Relaxed structures from a DFT study of interstitial C in Ge (Fd-3m)

They can include metastable forms and reference structures, such as a clean host or a free molecule. Learned potentials proposed many of the starting structures, and made any amorphous part.

A periodic cell (CGe54), relaxed in r2SCAN with forces of up to 0.20 eV/Å left:
55
Lattice="8.5147 -8.5147 0 8.5147 0 8.5147 0 -8.5147 8.5147" pbc="T T T"
C 9.185 -7.843 1.877
Ge 4.971 -3.545 2.054
Ge 7.956 -6.514 2.397
Ge 1.982 -0.577 2.395
Ge 3.565 -4.953 3.509
Ge 9.179 -10.695 3.614
Ge 6.346 -7.845 3.608
Ge 4.975 -6.352 4.927
Ge 2.163 -3.546 4.926
Ge 7.78 -3.549 4.927
Ge 4.961 -0.736 4.925
Ge 7.768 -9.263 5.013
Ge 10.687 -6.344 5.028
Ge 9.21 -13.432 6.278
Ge 3.586 -7.809 6.283
Ge 6.353 -10.668 6.443
Ge 12.067 -10.646 6.379
Ge 9.225 -7.806 6.378
Ge 6.386 -4.961 6.38
Ge 2.224 -6.272 7.578
Ge 7.697 -0.839 7.556
Ge 7.811 -12.099 7.801
Ge 4.92 -9.212 7.802
Ge 10.646 -9.227 7.786
Ge 7.804 -6.384 7.786
Ge 13.538 -6.398 7.809
Ge 4.967 -3.548 7.796
Ge 10.642 -3.504 7.807
Ge 9.214 -16.332 8.552
Ge 12.049 -13.494 9.214
Ge 9.23 -10.654 9.206
Ge 14.916 -10.631 9.214
Ge 6.374 -7.799 9.206
Ge 12.077 -7.809 9.205
Ge 9.222 -4.956 9.205
Ge 6.512 -13.592 9.281
Ge 3.435 -10.523 9.28
Ge 10.639 -12.072 10.626
Ge 7.797 -9.232 10.602
Ge 13.497 -9.218 10.623
Ge 4.952 -6.394 10.625
Ge 10.657 -6.376 10.602
Ge 7.809 -3.54 10.624
Ge 14.885 -13.469 12.034
Ge 6.377 -10.653 12.025
Ge 12.08 -10.656 12.033
Ge 9.226 -7.803 12.003
Ge 12.098 -16.275 12.128
Ge 9.276 -13.435 12.137
Ge 10.647 -9.222 13.407
Ge 7.805 -6.386 13.409
Ge 13.482 -12.063 13.476
Ge 14.861 -16.313 14.794
Ge 9.246 -10.695 14.789
Ge 12.103 -13.453 14.968

A periodic cell (CGe54, charge -1, atomic moments summing to 0.5 μB), relaxed in r2SCAN with forces of up to 0.32 eV/Å left:
55
Lattice="8.5147 -8.5147 0 8.5147 0 8.5147 0 -8.5147 8.5147" pbc="T T T"
Ge 7.813 -6.397 2.065
Ge 4.94 -3.592 2.104
Ge 2.125 -0.707 2.086
Ge 9.231 -10.663 3.509
Ge 6.365 -7.791 3.495
Ge 3.528 -5.002 3.547
Ge 7.77 -9.25 4.884
Ge 10.621 -6.393 4.922
Ge 4.945 -6.425 4.962
Ge 2.101 -3.58 4.952
Ge 7.719 -3.58 5.03
Ge 4.947 -0.788 5.02
Ge 6.292 -10.697 6.225
Ge 9.176 -7.817 6.324
Ge 12.016 -10.717 6.444
Ge 9.307 -13.55 6.455
Ge 3.509 -7.757 6.464
Ge 6.297 -5.005 6.466
Ge 7.695 -12.118 7.628
Ge 4.932 -9.284 7.726
Ge 13.485 -6.396 7.718
Ge 10.582 -9.229 7.758
Ge 7.781 -6.426 7.796
Ge 10.65 -3.582 7.77
Ge 7.862 -0.697 7.842
Ge 4.865 -3.625 7.939
Ge 2.435 -6.108 8.01
Ge 8.996 -10.641 9.028
Ge 9.342 -16.221 9.145
Ge 12.036 -7.744 9.102
Ge 6.365 -13.497 9.183
Ge 3.54 -10.67 9.211
Ge 14.908 -10.623 9.202
Ge 6.347 -7.877 9.183
Ge 9.219 -4.995 9.201
Ge 12.469 -12.965 10.118
Ge 10.293 -11.958 10.55
Ge 13.458 -9.103 10.495
Ge 7.742 -9.275 10.62
Ge 10.632 -6.419 10.614
Ge 7.799 -3.585 10.625
Ge 5.073 -6.503 10.755
Ge 11.748 -10.363 11.713
C 12.871 -11.921 11.781
Ge 9.314 -7.962 12.03
Ge 12.058 -16.392 12.103
Ge 15.216 -13.757 12.108
Ge 9.13 -13.474 12.088
Ge 6.342 -10.695 12.074
Ge 13.704 -12.427 13.403
Ge 8.039 -6.573 13.538
Ge 10.701 -9.262 13.555
Ge 14.936 -16.374 14.895
Ge 12.065 -13.513 14.854
Ge 9.207 -10.674 14.909

A periodic cell (CGe54), relaxed in HSE06 with forces of up to 0.41 eV/Å left:
55
Lattice="8.5147 -8.5147 0 8.5147 0 8.5147 0 -8.5147 8.5147" pbc="T T T"
C 8.852 -8.159 1.962
Ge 4.965 -3.543 2.048
Ge 7.967 -6.494 2.379
Ge 1.997 -0.549 2.38
Ge 3.564 -4.949 3.518
Ge 9.202 -10.684 3.611
Ge 6.353 -7.821 3.606
Ge 4.948 -6.361 4.941
Ge 2.151 -3.572 4.947
Ge 7.774 -3.569 4.899
Ge 4.944 -0.74 4.904
Ge 7.787 -9.241 4.987
Ge 10.703 -6.327 5.034
Ge 9.214 -13.466 6.332
Ge 3.566 -7.809 6.33
Ge 6.386 -10.643 6.439
Ge 12.062 -10.649 6.376
Ge 9.233 -7.796 6.37
Ge 6.383 -4.967 6.373
Ge 7.659 -0.878 7.477
Ge 2.166 -6.345 7.689
Ge 7.815 -12.093 7.811
Ge 4.937 -9.212 7.809
Ge 10.654 -9.213 7.78
Ge 7.817 -6.374 7.779
Ge 13.548 -6.377 7.806
Ge 4.98 -3.538 7.785
Ge 10.659 -3.487 7.803
Ge 9.126 -16.451 8.647
Ge 12.06 -13.485 9.21
Ge 9.243 -10.644 9.203
Ge 14.927 -10.621 9.203
Ge 6.386 -7.787 9.202
Ge 12.083 -7.79 9.194
Ge 9.241 -4.946 9.193
Ge 6.513 -13.577 9.291
Ge 3.445 -10.51 9.286
Ge 10.671 -12.045 10.623
Ge 7.809 -9.221 10.596
Ge 13.516 -9.188 10.603
Ge 4.983 -6.363 10.623
Ge 10.665 -6.364 10.598
Ge 7.838 -3.52 10.605
Ge 14.916 -13.437 12.032
Ge 6.378 -10.648 12.004
Ge 12.114 -10.626 12.029
Ge 9.238 -7.794 12.003
Ge 12.11 -16.241 12.115
Ge 9.308 -13.428 12.12
Ge 10.661 -9.213 13.407
Ge 7.816 -6.375 13.408
Ge 13.508 -12.037 13.476
Ge 14.842 -16.299 14.767
Ge 9.255 -10.715 14.755
Ge 12.123 -13.429 14.962

A periodic cell (CGe54, charge -1, net moment 1 μB), relaxed in HSE06 with forces of up to 0.13 eV/Å left:
55
Lattice="8.5147 -8.5147 0 8.5147 0 8.5147 0 -8.5147 8.5147" pbc="T T T"
C 9.27 -7.872 1.72
Ge 4.895 -3.456 1.838
Ge 7.989 -6.565 2.247
Ge 10.49 -9.058 2.604
Ge 3.622 -4.877 3.434
Ge 6.403 -7.841 3.579
Ge 9.131 -10.716 3.714
Ge 5.002 -6.324 4.836
Ge 7.756 -3.585 4.836
Ge 2.167 -3.591 4.954
Ge 5.006 -0.753 4.958
Ge 7.718 -9.266 5.088
Ge 10.685 -6.302 5.103
Ge 3.634 -7.734 6.224
Ge 9.185 -13.443 6.342
Ge 12.059 -10.646 6.391
Ge 9.217 -7.805 6.416
Ge 6.389 -4.966 6.351
Ge 6.304 -10.686 6.52
Ge 2.179 -6.351 7.58
Ge 7.752 -0.769 7.555
Ge 4.87 -9.168 7.796
Ge 10.644 -9.232 7.819
Ge 7.788 -6.369 7.807
Ge 13.543 -6.363 7.847
Ge 4.972 -3.562 7.789
Ge 10.587 -3.433 7.8
Ge 7.778 -12.125 7.852
Ge 1.265 -8.394 8.471
Ge 12.029 -13.526 9.176
Ge 9.211 -10.662 9.229
Ge 14.938 -10.611 9.167
Ge 3.134 -10.219 9.196
Ge 6.361 -7.81 9.217
Ge 12.075 -7.792 9.222
Ge 9.23 -4.936 9.21
Ge 6.505 -13.607 9.37
Ge 10.642 -12.096 10.621
Ge 7.778 -9.237 10.629
Ge 13.511 -9.221 10.613
Ge 4.943 -6.386 10.631
Ge 10.66 -6.35 10.624
Ge 7.804 -3.519 10.622
Ge 14.882 -13.455 12.047
Ge 6.309 -10.71 11.957
Ge 12.07 -10.649 12.026
Ge 9.231 -7.802 12.01
Ge 9.265 -13.509 12.1
Ge 12.141 -16.222 12.243
Ge 10.649 -9.219 13.429
Ge 7.804 -6.378 13.421
Ge 13.466 -12.05 13.488
Ge 9.162 -10.723 14.731
Ge 14.857 -16.276 14.843
Ge 12.101 -13.396 15.041

A periodic cell (CGe54, charge -2), relaxed in HSE06 with forces of up to 0.13 eV/Å left:
55
Lattice="8.5147 -8.5147 0 8.5147 0 8.5147 0 -8.5147 8.5147" pbc="T T T"
Ge 7.832 -6.401 2.054
Ge 4.944 -3.588 2.098
Ge 2.112 -0.697 2.075
Ge 9.225 -10.668 3.496
Ge 6.362 -7.79 3.473
Ge 3.53 -5 3.553
Ge 7.781 -9.233 4.874
Ge 10.647 -6.35 4.902
Ge 4.948 -6.436 4.963
Ge 2.09 -3.579 4.957
Ge 7.727 -3.586 5.012
Ge 4.941 -0.783 5.019
Ge 6.305 -10.688 6.22
Ge 9.203 -7.79 6.297
Ge 12.023 -10.722 6.448
Ge 9.327 -13.577 6.47
Ge 3.481 -7.747 6.467
Ge 6.294 -4.994 6.454
Ge 7.7 -12.121 7.607
Ge 4.932 -9.278 7.709
Ge 10.59 -9.211 7.74
Ge 13.488 -6.396 7.721
Ge 7.794 -6.412 7.771
Ge 10.646 -3.587 7.776
Ge 4.787 -3.71 7.947
Ge 7.817 -0.737 7.885
Ge 2.467 -6.089 8.043
Ge 8.99 -10.626 8.993
Ge 9.339 -16.223 9.105
Ge 12.04 -7.741 9.108
Ge 6.379 -13.497 9.177
Ge 3.538 -10.661 9.205
Ge 14.827 -10.674 9.215
Ge 6.354 -7.865 9.156
Ge 9.202 -4.982 9.212
Ge 12.49 -12.943 10.249
Ge 10.313 -11.916 10.512
Ge 13.413 -9.128 10.524
Ge 7.742 -9.265 10.594
Ge 10.629 -6.41 10.607
Ge 7.755 -3.592 10.641
Ge 5.08 -6.505 10.746
C 12.91 -11.93 11.811
Ge 11.769 -10.419 11.767
Ge 9.153 -13.447 12.048
Ge 9.321 -7.972 12.025
Ge 12.058 -16.386 12.093
Ge 15.213 -13.779 12.131
Ge 6.347 -10.683 12.068
Ge 13.722 -12.408 13.396
Ge 8.05 -6.593 13.548
Ge 10.69 -9.274 13.563
Ge 14.941 -16.388 14.91
Ge 12.094 -13.488 14.862
Ge 9.186 -10.676 14.929

A periodic cell (CGe54, charge +2), relaxed in HSE06 with forces of up to 0.12 eV/Å left:
55
Lattice="8.5147 -8.5147 0 8.5147 0 8.5147 0 -8.5147 8.5147" pbc="T T T"
C 9.23 -7.808 1.727
Ge 4.971 -3.553 2.036
Ge 7.948 -6.498 2.347
Ge 2.003 -0.603 2.344
Ge 3.564 -4.954 3.485
Ge 9.125 -10.679 3.644
Ge 6.366 -7.891 3.634
Ge 4.999 -6.333 4.9
Ge 7.767 -3.564 4.902
Ge 2.174 -3.53 4.903
Ge 4.936 -0.761 4.892
Ge 7.773 -9.254 5.077
Ge 10.673 -6.362 5.076
Ge 9.189 -13.412 6.285
Ge 3.622 -7.825 6.281
Ge 12.054 -10.638 6.381
Ge 9.223 -7.807 6.432
Ge 6.4 -4.967 6.382
Ge 6.338 -10.686 6.469
Ge 7.61 -0.9 7.546
Ge 2.321 -6.19 7.557
Ge 7.822 -12.084 7.822
Ge 4.939 -9.203 7.82
Ge 10.651 -9.233 7.807
Ge 7.798 -6.378 7.808
Ge 13.509 -6.413 7.815
Ge 4.97 -3.544 7.762
Ge 10.622 -3.525 7.819
Ge 0.697 -7.799 8.382
Ge 6.496 -13.592 9.238
Ge 9.232 -10.647 9.227
Ge 3.445 -10.544 9.24
Ge 6.382 -7.8 9.224
Ge 12.068 -7.812 9.223
Ge 9.219 -4.964 9.227
Ge 12.092 -13.453 9.254
Ge 14.881 -10.664 9.252
Ge 10.648 -12.053 10.636
Ge 7.803 -9.226 10.611
Ge 13.482 -9.219 10.633
Ge 4.968 -6.393 10.633
Ge 10.649 -6.384 10.61
Ge 7.802 -3.557 10.635
Ge 6.374 -10.659 11.997
Ge 9.226 -7.804 12.021
Ge 12.082 -16.234 12.146
Ge 14.883 -13.476 12.064
Ge 12.08 -10.649 12.065
Ge 9.326 -13.446 12.159
Ge 10.643 -9.215 13.425
Ge 7.807 -6.395 13.424
Ge 13.48 -12.065 13.486
Ge 14.823 -16.302 14.784
Ge 9.257 -10.707 14.798
Ge 12.107 -13.441 14.985

A periodic cell (CGe54, charge +1, net moment 1 μB), relaxed in DD-RSH-CAM with forces of up to 0.16 eV/Å left:
55
Lattice="8.5147 -8.5147 0 8.5147 0 8.5147 0 -8.5147 8.5147" pbc="T T T"
C 9.224 -7.81 1.802
Ge 4.969 -3.55 2.026
Ge 7.929 -6.505 2.388
Ge 2.011 -0.595 2.386
Ge 3.569 -4.948 3.487
Ge 9.152 -10.683 3.623
Ge 6.348 -7.878 3.622
Ge 4.986 -6.343 4.91
Ge 7.768 -3.56 4.91
Ge 2.172 -3.533 4.91
Ge 4.952 -0.751 4.906
Ge 7.767 -9.264 5.054
Ge 10.681 -6.35 5.056
Ge 9.205 -13.418 6.276
Ge 3.611 -7.822 6.277
Ge 12.059 -10.637 6.383
Ge 9.224 -7.807 6.402
Ge 6.395 -4.97 6.384
Ge 6.348 -10.681 6.467
Ge 2.282 -6.229 7.564
Ge 7.652 -0.863 7.557
Ge 7.815 -12.105 7.819
Ge 4.927 -9.212 7.818
Ge 10.644 -9.228 7.799
Ge 7.805 -6.384 7.799
Ge 13.524 -6.401 7.816
Ge 4.968 -3.547 7.778
Ge 10.632 -3.505 7.819
Ge 0.706 -7.802 8.45
Ge 12.071 -13.475 9.238
Ge 9.225 -10.651 9.212
Ge 14.897 -10.646 9.236
Ge 6.382 -7.805 9.212
Ge 12.068 -7.805 9.21
Ge 9.226 -4.961 9.211
Ge 6.509 -13.606 9.271
Ge 3.43 -10.523 9.272
Ge 10.637 -12.061 10.626
Ge 7.799 -9.231 10.607
Ge 13.477 -9.218 10.624
Ge 4.97 -6.394 10.626
Ge 10.652 -6.378 10.607
Ge 7.811 -3.552 10.624
Ge 14.883 -13.465 12.048
Ge 6.369 -10.663 11.999
Ge 12.08 -10.662 12.049
Ge 9.225 -7.804 12.01
Ge 12.097 -16.249 12.138
Ge 9.298 -13.445 12.141
Ge 10.645 -9.221 13.414
Ge 7.807 -6.386 13.414
Ge 13.481 -12.065 13.491
Ge 14.838 -16.302 14.787
Ge 9.247 -10.703 14.79
Ge 12.099 -13.445 14.983

A periodic cell (CGe54), relaxed in DD-RSH-CAM with forces of up to 0.23 eV/Å left:
55
Lattice="8.5147 -8.5147 0 8.5147 0 8.5147 0 -8.5147 8.5147" pbc="T T T"
C 8.843 -8.169 1.968
Ge 4.965 -3.542 2.037
Ge 7.971 -6.495 2.378
Ge 1.995 -0.545 2.379
Ge 3.567 -4.946 3.512
Ge 9.201 -10.687 3.611
Ge 6.351 -7.822 3.606
Ge 4.948 -6.357 4.94
Ge 2.155 -3.572 4.946
Ge 7.77 -3.569 4.897
Ge 4.943 -0.743 4.902
Ge 7.785 -9.243 4.988
Ge 10.706 -6.325 5.037
Ge 9.214 -13.465 6.332
Ge 3.568 -7.809 6.33
Ge 6.385 -10.645 6.442
Ge 12.062 -10.648 6.378
Ge 9.233 -7.797 6.367
Ge 6.383 -4.966 6.375
Ge 7.654 -0.883 7.472
Ge 2.163 -6.349 7.693
Ge 7.814 -12.095 7.814
Ge 4.935 -9.213 7.811
Ge 10.653 -9.213 7.779
Ge 7.817 -6.376 7.778
Ge 13.553 -6.375 7.81
Ge 4.979 -3.538 7.788
Ge 10.661 -3.482 7.807
Ge 9.121 -16.457 8.651
Ge 12.059 -13.486 9.21
Ge 9.241 -10.643 9.202
Ge 14.927 -10.62 9.205
Ge 6.387 -7.788 9.201
Ge 12.082 -7.788 9.191
Ge 9.243 -4.947 9.19
Ge 6.52 -13.581 9.299
Ge 3.441 -10.502 9.294
Ge 10.672 -12.042 10.621
Ge 7.808 -9.222 10.597
Ge 13.515 -9.186 10.6
Ge 4.985 -6.362 10.621
Ge 10.666 -6.363 10.598
Ge 7.84 -3.522 10.602
Ge 14.916 -13.435 12.031
Ge 6.375 -10.65 12
Ge 12.116 -10.625 12.028
Ge 9.238 -7.794 12.003
Ge 12.113 -16.238 12.115
Ge 9.311 -13.425 12.119
Ge 10.662 -9.212 13.407
Ge 7.817 -6.374 13.408
Ge 13.508 -12.037 13.477
Ge 14.839 -16.297 14.764
Ge 9.258 -10.718 14.752
Ge 12.125 -13.427 14.968

A periodic cell (CGe54, charge -1, net moment 1 μB), relaxed in DD-RSH-CAM with forces of up to 0.13 eV/Å left:
55
Lattice="8.5147 -8.5147 0 8.5147 0 8.5147 0 -8.5147 8.5147" pbc="T T T"
C 9.274 -7.877 1.721
Ge 4.892 -3.451 1.817
Ge 7.994 -6.57 2.243
Ge 10.493 -9.06 2.61
Ge 3.626 -4.867 3.423
Ge 6.403 -7.842 3.578
Ge 9.127 -10.72 3.717
Ge 5.003 -6.317 4.828
Ge 7.749 -3.586 4.829
Ge 2.17 -3.594 4.954
Ge 5.008 -0.757 4.958
Ge 7.711 -9.269 5.092
Ge 10.689 -6.296 5.109
Ge 3.638 -7.731 6.222
Ge 9.179 -13.44 6.343
Ge 12.059 -10.647 6.392
Ge 9.217 -7.805 6.411
Ge 6.389 -4.965 6.353
Ge 6.299 -10.689 6.527
Ge 2.177 -6.348 7.58
Ge 7.747 -0.767 7.554
Ge 4.866 -9.17 7.798
Ge 10.643 -9.231 7.818
Ge 7.79 -6.371 7.806
Ge 4.972 -3.563 7.791
Ge 10.589 -3.428 7.803
Ge 7.774 -12.127 7.858
Ge 13.544 -6.359 7.852
Ge 1.27 -8.4 8.472
Ge 12.027 -13.527 9.177
Ge 9.21 -10.661 9.229
Ge 14.938 -10.609 9.168
Ge 3.138 -10.222 9.207
Ge 6.362 -7.813 9.216
Ge 12.074 -7.791 9.221
Ge 9.234 -4.937 9.208
Ge 6.508 -13.611 9.378
Ge 10.641 -12.095 10.62
Ge 7.778 -9.237 10.631
Ge 13.509 -9.22 10.612
Ge 4.944 -6.388 10.628
Ge 10.662 -6.348 10.626
Ge 7.806 -3.52 10.618
Ge 6.3 -10.714 11.947
Ge 14.881 -13.454 12.043
Ge 12.071 -10.649 12.027
Ge 9.233 -7.804 12.011
Ge 9.267 -13.51 12.099
Ge 12.145 -16.217 12.247
Ge 10.651 -9.22 13.433
Ge 7.804 -6.377 13.418
Ge 13.467 -12.051 13.487
Ge 9.16 -10.726 14.729
Ge 14.854 -16.269 14.842
Ge 12.105 -13.39 15.049

A periodic cell (CGe54, charge -2), relaxed in DD-RSH-CAM with forces of up to 0.14 eV/Å left:
55
Lattice="8.5147 -8.5147 0 8.5147 0 8.5147 0 -8.5147 8.5147" pbc="T T T"
Ge 7.837 -6.402 2.051
Ge 4.942 -3.591 2.099
Ge 2.111 -0.695 2.072
Ge 9.22 -10.669 3.49
Ge 6.365 -7.791 3.47
Ge 3.529 -5.002 3.555
Ge 7.784 -9.23 4.873
Ge 10.651 -6.345 4.898
Ge 4.95 -6.44 4.962
Ge 2.087 -3.576 4.954
Ge 7.726 -3.587 5.013
Ge 4.941 -0.785 5.022
Ge 6.296 -10.68 6.21
Ge 9.208 -7.786 6.293
Ge 12.021 -10.724 6.448
Ge 9.334 -13.574 6.479
Ge 3.482 -7.733 6.482
Ge 6.293 -4.996 6.455
Ge 7.688 -12.123 7.596
Ge 4.929 -9.278 7.711
Ge 10.591 -9.208 7.739
Ge 13.489 -6.392 7.717
Ge 7.798 -6.412 7.769
Ge 10.642 -3.585 7.78
Ge 4.772 -3.726 7.943
Ge 7.814 -0.735 7.892
Ge 2.485 -6.062 8.062
Ge 8.98 -10.623 8.98
Ge 9.349 -16.214 9.096
Ge 12.041 -7.738 9.106
Ge 6.379 -13.497 9.179
Ge 3.537 -10.662 9.208
Ge 14.816 -10.682 9.208
Ge 6.357 -7.867 9.151
Ge 9.2 -4.981 9.216
Ge 12.488 -12.948 10.249
Ge 10.306 -11.915 10.504
Ge 13.415 -9.13 10.523
Ge 7.742 -9.267 10.595
Ge 10.629 -6.411 10.609
Ge 7.745 -3.593 10.639
Ge 5.082 -6.512 10.744
C 12.912 -11.929 11.808
Ge 11.766 -10.418 11.771
Ge 9.154 -13.446 12.048
Ge 9.333 -7.986 12.023
Ge 12.057 -16.389 12.094
Ge 15.222 -13.788 12.133
Ge 6.346 -10.684 12.068
Ge 13.724 -12.411 13.395
Ge 10.697 -9.277 13.581
Ge 8.067 -6.604 13.554
Ge 14.942 -16.387 14.91
Ge 12.09 -13.48 14.863
Ge 9.179 -10.676 14.934

A periodic cell (CGe54, charge +2), relaxed in DD-RSH-CAM with forces of up to 0.12 eV/Å left:
55
Lattice="8.5147 -8.5147 0 8.5147 0 8.5147 0 -8.5147 8.5147" pbc="T T T"
C 9.228 -7.811 1.753
Ge 4.974 -3.555 2.021
Ge 7.978 -6.475 2.362
Ge 1.971 -0.634 2.353
Ge 3.569 -4.951 3.476
Ge 6.381 -7.877 3.61
Ge 9.116 -10.702 3.662
Ge 5.008 -6.324 4.894
Ge 2.17 -3.548 4.917
Ge 7.773 -3.545 4.919
Ge 4.928 -0.772 4.883
Ge 7.766 -9.251 5.079
Ge 10.681 -6.368 5.079
Ge 9.173 -13.416 6.283
Ge 3.625 -7.809 6.276
Ge 12.049 -10.637 6.38
Ge 9.221 -7.806 6.428
Ge 6.403 -4.965 6.382
Ge 6.335 -10.683 6.47
Ge 7.628 -0.893 7.55
Ge 2.304 -6.191 7.559
Ge 7.817 -12.081 7.828
Ge 4.928 -9.201 7.823
Ge 10.648 -9.231 7.81
Ge 7.799 -6.379 7.811
Ge 13.519 -6.414 7.816
Ge 4.969 -3.542 7.766
Ge 10.627 -3.528 7.827
Ge 0.694 -7.79 8.404
Ge 6.509 -13.6 9.244
Ge 12.088 -13.458 9.248
Ge 14.886 -10.658 9.246
Ge 9.23 -10.644 9.224
Ge 3.435 -10.539 9.248
Ge 6.385 -7.806 9.215
Ge 12.067 -7.806 9.213
Ge 9.221 -4.969 9.225
Ge 10.645 -12.053 10.635
Ge 7.803 -9.226 10.614
Ge 13.483 -9.212 10.628
Ge 4.967 -6.401 10.627
Ge 10.652 -6.386 10.614
Ge 7.805 -3.56 10.633
Ge 6.37 -10.662 11.988
Ge 9.227 -7.805 12.016
Ge 12.062 -16.248 12.118
Ge 14.878 -13.476 12.053
Ge 12.088 -10.652 12.055
Ge 9.332 -13.424 12.18
Ge 10.654 -9.213 13.421
Ge 7.799 -6.398 13.42
Ge 13.482 -12.066 13.488
Ge 14.815 -16.313 14.776
Ge 9.272 -10.696 14.801
Ge 12.106 -13.441 14.984
